RPBE gives the (10-10) surface plane of hexagonal Sc2MnNi3 in P6_3/mmc an adsorption energy of H by RPBE of -0.78 eV, an adsorption energy of S by RPBE of -2.97 eV and an adsorption energy of H less that of S by RPBE of 2.19 eV.

r2SCAN gives the (10-1) surface plane of monoclinic Ag2CoO5 in C2/c a surface energy of 0.3 J/m².

a learned potential, on slabs that it relaxed and DFT didn't predicts that tetragonal HfCuGe in I4/mmm has a mean surface energy of the equilibrium shape, from slabs that a learned potential relaxed and DFT didn't of 1.85 J/m², a share of the equilibrium shape on its main form of face, from slabs that a learned potential relaxed and DFT didn't of 75.9 %, a flatness of the equilibrium shape, from slabs that a learned potential relaxed and DFT didn't of 1, an elongation of the equilibrium shape, from slabs that a learned potential relaxed and DFT didn't of 1.03 and a sphericity of the equilibrium shape, from slabs that a learned potential relaxed and DFT didn't of 0.89.

r2SCAN predicts that tetragonal Y2GeO2 in I4/mmm has a density of 4.96 g/cm³, an energy above competing phases of 188 meV/atom, a cohesive energy of 6.23 eV/atom and a states at Fermi level of 0.34 per eV per atom.

HSE06 with spin-orbit coupling where it matters predicts that orthorhombic ordered Sn0.25Ge0.75O2 in Immm has a mean electron effective mass of 0.26 electron masses.

In the lab, Ga2Se3 (phase not stated) shows an electronic permittivity of 8.9. r2SCAN gives monoclinic Ga2Se3 an electronic permittivity by r2SCAN of 7.08.

In experiments on FeGaO3 (orthorhombic Pc2_1n, Pna21), the saturation moment per atom is 0.09 μB (ceramic, 5 K, vibrating sample magnetometry). HSE06 gives rhombohedral FeGaO3 in R-3 a net magnetic moment of 0.0 μB per atom.

r2SCAN gives the (113) surface plane of tetragonal Zr6CN2 in P4_2/mnm a surface energy of 2.1 J/m².

r2SCAN+rVV10 gives monoclinic NiOsSb6 in C2/m a formation energy of -0.1 eV per atom.

the study of doping limits (r2SCAN+rVV10, against HSE06's band edges) predicts that orthorhombic Pb3TiO5 in Pmmn has a p-type doping limit above the valence-band top of 0.38 eV and a n-type doping limit below the conduction-band bottom of 0.55 eV.

r2SCAN predicts that monoclinic Sr2GeO4 in P2_1/c has a depth of the self-trapped electron's level of 2.63 eV and an electron self-trapping energy of 0.45 eV.

r2SCAN gives the (301) surface plane of tetragonal Ta8Mn in I4/mmm a surface energy of 2.5 J/m².

r2SCAN gives the (101) surface plane of tetragonal YPt2Zn9 in I4_1/amd a surface energy of 1.3 J/m².

r2SCAN gives the (100) surface plane of orthorhombic Sr3Hf2O7 in Cmc2_1 a surface energy of 0.8 J/m².

r2SCAN predicts that a dilute Cd solute in W31Cd in Fm-3m has a heat of solution of the dopant of 2.45 eV, a heat of solution of the dopant at saturation of 2.45 eV, a change of volume by one atom of the dopant of 2.6 Å³ and a binding energy of the dopant with a vacancy of 0.68 eV.

r2SCAN predicts that cubic La3BiO6 in Ia-3 has a density of 6.62 g/cm³, an energy above competing phases of 51 meV/atom and a cohesive energy of 6.17 eV/atom.